PBE predicts that tetragonal Si5C4Ge (space group I-4) has an E_f of 0.0 eV per atom.
As measured, unstrained SiO2 (P3121) has a volume of 12.56 Å³/atom (diffraction). PET-OMAD-S (machine-learned potential) predicts that trigonal SiO2 (silicon(IV) oxide) (space group P3_121) (under biaxial strain of +1.2% in the (0001) plane) has a V/N of 13 Å3/atom.
HSE06 gives Al2AsP (space group P3m1) a theoretical minimum direct band gap of 2.721 eV.
PET-OMat-S (machine-learned potential) predicts that hcp cobalt metal (remark: without LO-TO splitting) has a highest-frequency Γ mode without LO–TO splitting of 264 cm^-1.
PBE gives SnSi3O8 (space group C2/m) (+1% biaxial strain in the (100) plane) a V/N of 9 Å3/atom.
PBE predicts that rhombohedral AlGaO3 (space group R32) has an E_f of -2.4 eV per atom.
Experimentally, unstrained TiO2 (rutile, P42/mnm) has a smallest direct gap of 3.2 eV. GW (G0W0 from PBE) predicts that tetragonal TiO2 (titanium(IV) oxide) (space group P4_2/mnm) (in the unit cell of GeO2) has a theoretical minimum direct band gap of 3.556 eV.
PBEsol gives PbFCl-type CaFCl (remark: without LO-TO splitting) a highest-frequency Γ mode without LO–TO splitting of 338 cm^-1.
LDA gives monoclinic NaLi2F3 (space group P2/m) ((010) in-plane biaxial strain of +1%, no out-of-plane cell relaxation) a theoretical band-gap energy of 7.2 eV.
MACE-MPA-0 (machine-learned potential) gives Lu2ScAlO6 (space group P4/mmm) a second-order elastic constant C44 of 85.73 GPa, a Poisson's ratio (Voigt–Reuss–Hill average) of 0.257, a polycrystalline longitudinal sound velocity of 6.492 km s⁻¹, a shear sound speed (polycrystalline) of 3.714 km s⁻¹ and a Debye temperature from elastic constants of 549.3 K.
When ScAlO3 (perovskite, Pnma) is measured, the shear modulus is 140 GPa (isotropic aggregate value). PBE predicts that ScAlO3 (space group R3m) has a hole effective mass (harmonic mean over directions) of 0.889 m_e, a Hill shear modulus of 95.31 GPa, an E_VRH of 245.4 GPa, a second-order elastic constant C11 of 305.3 GPa and a second-order elastic constant C12 of 141.3 GPa.
MACE-MPA-0 (machine-learned potential) gives rhombohedral NiAgCu2 (space group R3m) (-2% [0001] uniaxial strain) a V/N of 13 Å3/atom.
LDA gives L12 Ag3Au (space group Pm-3m) (remark: without LO-TO splitting) a highest-frequency Γ mode without LO–TO splitting of 188 cm^-1.
SevenNet-0 (machine-learned potential) gives tetragonal MnFeNi6 (space group P4/mmm) (+2% [001] uniaxial strain) a V/N of 11 Å3/atom.
revPBE predicts that CuO (space group P42/mmc) has a DOS within ~0.2 eV of E_F of 0.569 states/eV per atom and an average Fermi velocity of 2.890 10⁵ m/s.
SevenNet-0 (machine-learned potential) predicts that tetragonal LuSH (space group P4/nmm) has a second-order elastic constant C44 of 39.61 GPa, a Poisson's ratio (Voigt–Reuss–Hill average) of 0.300, a polycrystalline longitudinal sound velocity of 4.257 km s⁻¹, a shear sound speed (polycrystalline) of 2.276 km s⁻¹ and a Debye temperature from elastic constants of 310.9 K.
PBEsol gives Ni4GeSi3 (space group Pm) (remark: doubtful: it includes the strain energy of another functional's geometry) an E_f of -0.5 eV per atom.
In the lab, unstrained Ge2SSe (alloy, Pnma) shows a band gap of 1.28 eV (optical absorption). r2SCAN+rVV10 predicts that monoclinic Ge2SSe (space group Pm) (under biaxial strain of +2% in the (001) plane) has a theoretical band-gap energy of 1.4 eV.
r2SCAN gives orthorhombic ScGdCuO4 (space group Cmcm) (remark: doubtful: it includes the strain energy of another functional's geometry) an E_f of -2.8 eV per atom.
As measured, unstrained NaAlH4 (I41/a) has a volume of 11.92 Å³/atom (diffraction). PBE gives NaAlH4 (space group I41/a) (-4.5% biaxial strain in the (001) plane) a V/N of 11 Å3/atom.
vdW-DF-cx predicts that a nanosheet of TiSe2 (titanium(IV) selenide) (biaxial strain ε_∥ = +1.5%) has a lowest ω_opt(Γ) (< 0 if imaginary) of 102.7 cm^-1.
r2SCAN predicts that monoclinic Cd5S4Se (space group Cm) has a theoretical minimum direct band gap of 1.361 eV.
PBEsol gives tetragonal K2Na2OI2 (space group I4/mmm) (pressure: 4 GPa) a ΔV/V_0 of -14.47 %.
PBEsol predicts that monoclinic Mo3WO8 (space group P2/m) has a DOS within ~0.4 eV of E_F of 0.349 states/eV per atom.